Calculated properties

LaSbAs2O8 (space group I-4) by BEEF-vdW => m_e* 0.71 m_0
AgMnInTe3 (space group P1), (100) in-plane biaxial strain of -1.5% by HSE06 => calculated VBM–CBM gap 1.35 eV
AuRh3 (space group P-6m2) by AM05 => V/N 14.4 Å3/atom
Ba2AuAlO4 (space group P4/mmm) by GGA-PBEsol (remark: doubtful) => m_e* 1.01 m_0
InAl2NAs2 (space group P3m1) by PET-OMat-S (machine-learned potential) => bulk elastic modulus 75 GPa
Ra2AsI (space group R-3m), uniaxial strain ε = -2% along [11-20] by HSE06 => calculated VBM–CBM gap 1.86 eV
Ga5N2P3 (space group R3m) by HISS => calculated minimum vertical band gap 0.223 eV
SrMgO2 (space group P4/nmm) by r²SCAN => V/N 13.7 Å3/atom
Ag2Bi2O2SSe (space group P4mm) by rVV10 (remark: without LO-TO splitting) => highest-frequency Γ mode without LO–TO splitting 397 cm-1
CaPbHf2O6 (space group Imm2) by SevenNet-l3i5 (machine-learned potential) => V/N 13.6 Å3/atom
Hf6Mn3NiIr2 (space group Immm) by mBEEF => total magnetic moment per atom 0.13 μ_B/atom
Cu2SnO2 (space group C2/c) by WC (remark: doubtful) => directional harmonic mean hole mass ⟨1/m_h*⟩⁻¹ 0.900 m_0
InGaSTe2 (space group Cc), (001) in-plane biaxial strain of -1.5% by HSE06 => calculated VBM–CBM gap 2.09 eV
CrRh (space group Pmma) by HSE03 => V/N 12.4 Å3/atom
Mg2PdO4 (space group Cmmm) by r²SCAN => V/N 10.8 Å3/atom
Sr4PbS5 (space group I4/mmm) by GGA-PBEsol => bulk elastic modulus 55 GPa
CaRu2Sb2 (space group I4/mmm), at the lattice parameters of LaRu2Sb2 by HSEsol => electronic density of states near the Fermi level (within about 0.2 eV) 0.249 states/eV per atom
PtSeO4 (space group I-4) by GGA-PBEsol => second-order elastic constant C44 21.88 GPa, Poisson's ratio (Hill) 0.239, longitudinal sound speed in the polycrystalline material 3.745 km s⁻¹, speed of sound (shear waves, polycrystal) 2.194 km s⁻¹, Debye temperature from elastic constants 304.5 K
GaSH (space group P1) by HSE06+D3(BJ) => V/N 18.3 Å3/atom
ε-TaN (space group P-62m) by r2SCAN+D3(BJ)+SOC => V/N 11.2 Å3/atom [expt.: volume = 11.34 Å³/atom (diffraction)]
TaNbCu3Al3 (space group P4mm) by r2SCAN+rVV10+SOC => V/N 14.5 Å3/atom
MgIrGa (space group I4mm), (001) in-plane biaxial strain of -1% by PET-OMat-S (machine-learned potential) => strain energy per atom 1.369 meV/atom, mean in-plane normal stress in the tension-positive convention -1.379 GPa
Hf2TiN2 (space group C2/m) by SevenNet-0 (machine-learned potential) => highest phonon frequency at q = 0 for the cell used in the calculation 636.5 cm-1
wurtzite-derived Mg2PN3, uniaxial strain ε = +0.5% along [001] by SCAN+rVV10 => strain energy per atom 0.094 meV/atom, uniaxial stress (tension positive) 0.781 GPa
RbCs5P2 (space group P3m1) by r²SCAN => E_form -0.28 eV atom⁻¹
KSr4 (space group R-3m) by r²SCAN => ρλ product along [001] 31.43 10⁻¹⁶ Ω m²
TaPd2 (space group I4/mmm) by PET-OMAD-S (machine-learned potential) (remark: without LO-TO splitting) => highest-frequency Γ mode without LO–TO splitting 215 cm-1
Cu2InAlSeS3 (space group P1) by GAM => E_form -0.37 eV atom⁻¹
SrTlB2O6 (space group R-3) by OFR2 => V/N 13.0 Å3/atom
Mg2Ge3S3Se2 (space group R-3m) by HSE06 => V/N 20.2 Å3/atom
InAl2PAs2 (space group Immm) by r²SCAN => E_form -0.22 eV atom⁻¹
Ca2InO3Cl (space group P4/nmm) by r²SCAN => lowest ω_opt(Γ) (< 0 if imaginary) -153.6 cm-1, mean high-frequency relative permittivity 3.586, zero-frequency electronic refractive index (directional average) 1.894